sodium nickel fluoride (NaNiF3) (space group Cmcm, #63), neutral fluorine vacancy defect (VF) (site 2 of 2), calculated in a cell of 30 atoms
functional: hybrid DFT (HSE06)
remark: not the ground state
theoretical max. energy gap near E_F: 2.397 eV
theoretical energy gap between occupied and unoccupied states: 2.397 eV
total spin moment per cell: 11 Bohr magnetons
largest local spin magnetic moment μ_spin: 1.788 Bohr magnetons

ordered Cd0.5Hg0.5S0.25Se0.75 (space group Pm, #6)
functional: r2SCAN0
theoretical max. energy gap near E_F: 1.458 eV
theoretical energy gap between occupied and unoccupied states: 1.458 eV

ordered Sr0.5Ca0.5TiO3 (space group I-42m, #121)
functional: SCAN
theoretical max. energy gap near E_F: 2.556 eV
theoretical energy gap between occupied and unoccupied states: 2.556 eV

ordered Mg0.2Cd0.8Se0.4Te0.6 (space group Cm, #8), neutral tellurium antisite on the cadmium site (TeCd) (site 4 of 4), calculated in a cell of 30 atoms
functional: DFT (PBEsol)
theoretical max. energy gap near E_F: 0.605 eV
theoretical energy gap between occupied and unoccupied states: 0.605 eV

magnesium cyanamide (MgCN2) (space group Pnma, #62)
functional: vdW-DF3-opt2
theoretical max. energy gap near E_F: 4.413 eV
theoretical energy gap between occupied and unoccupied states: 4.413 eV

Cd5Mg2Te7 (space group R3m, #160), antimony dopant on a tellurium site (SbTe) (site 6 of 7), substitution level 1/21
functional: DFT (PBEsol)
remark: doubtful: the moment doesn't fit the electron count, so bands are partly filled on this k-mesh
theoretical max. energy gap near E_F: 0.627 eV
theoretical energy gap between occupied and unoccupied states: 0.000 eV

Ta3LaO9 (space group Pnma, #62)
functional: RS-DDH
theoretical max. energy gap near E_F: 4.640 eV
theoretical energy gap between occupied and unoccupied states: 4.640 eV
lab value: Ta3LaO9 (perovskite): band gap = 3.87 eV

Cu2CdSiS4 (space group Pmn21)
functional: hybrid DFT (HSE06)
theoretical max. energy gap near E_F: 2.377 eV
theoretical energy gap between occupied and unoccupied states: 2.377 eV
lab value: band gap = 2.45 eV (orthorhombic)

ordered Ba0.75Ca0.25Se (space group Cmmm, #65), antimony dopant on a selenium site (SbSe) (next to 5 Ba and 1 Ca), substitution level 1/16
functional: DFT-LDA
remark: doubtful: the moment doesn't fit the electron count, so bands are partly filled on this k-mesh
theoretical max. energy gap near E_F: 1.076 eV
theoretical energy gap between occupied and unoccupied states: 0.000 eV

Li2Nb2Se3S (space group P3m1), Hf substituting for Nb (next to 3 S and 3 Se), 1 in 8
functional: TASK
theoretical max. energy gap near E_F: 0.816 eV
theoretical energy gap between occupied and unoccupied states: 0.000 eV

In4GaAl3N8 (space group Cm), neutral N vacancy (site 3 of 8), 32-atom cell
functional: hybrid DFT (HSE06)
theoretical max. energy gap near E_F: 2.021 eV
theoretical energy gap between occupied and unoccupied states: 0.000 eV

YbK2CsP2O8 (space group P-3m1, #164), selenium dopant on an oxygen site (SeO) (site 1 of 2), substitution level 1/16
functional: r2SCANh
remark: 4f levels left out
theoretical max. energy gap near E_F: 5.022 eV
theoretical energy gap between occupied and unoccupied states: 5.022 eV

Y3ScO6 (space group Cmc21), neutral Y-on-Sc antisite, 40-atom cell
functional: rVV10
theoretical max. energy gap near E_F: 3.806 eV
theoretical energy gap between occupied and unoccupied states: 3.806 eV

beta-silver aluminate, gallium dopant on a silver site (GaAg), Ga doping level: 12.5%
functional: hybrid DFT (HSE06)
theoretical max. energy gap near E_F: 1.827 eV
theoretical energy gap between occupied and unoccupied states: 1.827 eV
lab value: undoped AgAlO2 (Pna21): band gap = 2.95 eV (powder)

YH6Cu3O6Cl3 (space group P-3m1, #164)
functional: r2SCAN+D3(BJ)
remark: not the ground state
theoretical max. energy gap near E_F: 2.016 eV
theoretical energy gap between occupied and unoccupied states: 1.177 eV

ordered CdS0.6Se0.4 (space group C2, #5), neutral selenium antisite on the sulfur site (SeS) (site 1 of 2), calculated in a cell of 30 atoms
functional: DFT (PBEsol)
theoretical max. energy gap near E_F: 0.749 eV
theoretical energy gap between occupied and unoccupied states: 0.749 eV

gallium phosphide (GaP) (space group P42/mnm, #136), selenium dopant on a phosphorus site (SeP), substitution level 1/16
functional: DFT (r2SCAN)
theoretical max. energy gap near E_F: 1.344 eV
theoretical energy gap between occupied and unoccupied states: 0.000 eV
lab value: undoped GaP (zinc blende, F-43m): band gap = 2.26 eV (indirect)

TiLi2Cs2O4 (space group P-1, #2), arsenic dopant on an oxygen site (AsO) (site 2 of 4), substitution level 1/16
functional: CAM-B3LYP
remark: doubtful: it relaxed to a cell whose proportions differ from the given one's by over 8%
theoretical max. energy gap near E_F: 4.216 eV
theoretical energy gap between occupied and unoccupied states: 4.216 eV
total spin moment per cell: 1 Bohr magnetons
largest local spin magnetic moment μ_spin: 0.470 Bohr magnetons

Al6C3N2 (space group R-3m, #166), rhodium dopant on an aluminum site (RhAl) (next to 1 N), substitution level 1/24
functional: hybrid DFT (HSE06)
remark: doubtful: the moment doesn't fit the electron count, so bands are partly filled on this k-mesh
theoretical max. energy gap near E_F: 1.515 eV
theoretical energy gap between occupied and unoccupied states: 0.000 eV
total spin moment per cell: 1 Bohr magnetons
largest local spin magnetic moment μ_spin: 0.569 Bohr magnetons

ordered In0.5Al0.5P0.5Sb0.5 (space group Cc, #9)
functional: hybrid DFT (HSE06)
theoretical max. energy gap near E_F: 1.717 eV
theoretical energy gap between occupied and unoccupied states: 1.717 eV

GeSi5C5Sn (space group P3), N substituting for C (site 2 of 3), 1 in 30
functional: DFT (r2SCAN)
theoretical max. energy gap near E_F: 1.970 eV
theoretical energy gap between occupied and unoccupied states: 0.000 eV

tetragonal SiS2 (space group I-42d)
functional: WC
theoretical max. energy gap near E_F: 3.058 eV
theoretical energy gap between occupied and unoccupied states: 3.058 eV

CuBiO2 (space group Immm), S substituting for O, 1 in 16
functional: TASK
theoretical max. energy gap near E_F: 1.351 eV
theoretical energy gap between occupied and unoccupied states: 1.351 eV

Y2Sc4InN7 (space group C2/m), neutral Y vacancy, 42-atom cell
functional: DFT (r2SCAN)
theoretical max. energy gap near E_F: 1.431 eV
theoretical energy gap between occupied and unoccupied states: 0.000 eV